| Compound | Space group | Method | Average volume per atom [Å³/atom] | expt. |
|---|---|---|---|---|
| triclinic CuWO4 | P-1 | DFT-r2SCAN | 11 | volume 11.10 Å³/atom (diffraction) |